Mg2PbS3 (P-3m1), +2% biaxial strain in the (0001) plane by PET-OMAD-S (machine-learned potential) -> V/N 20.6 Å^3/atom
B1 SrO by rev-vdW-DF2 -> V/N 17.5 Å^3/atom [measured: volume = 17.18 Å³/atom (diffraction)]
La2SmO4Br (P4/mmm) by HSE -> V/N 19.4 Å^3/atom
AlCo2La (R-3m) by GGA-PBEsol (remark: doubtful: it relaxed to a cell whose proportions differ from the given one's by over 8%) -> V/N 18.1 Å^3/atom
Al3NP2 (P-4m2), +1.5% uniaxial strain along [001] by PET-MAD-S 1.6 (machine-learned potential) -> V/N 16.6 Å^3/atom
Sn2Mg (R-3m) by DFT-LDA -> V/N 26.2 Å^3/atom
GaMn4C (I422) by HISS (remark: not the ground state; doubtful) -> V/N 10.1 Å^3/atom
Zn2SSe (R3m) by BEEF-vdW -> V/N 22.3 Å^3/atom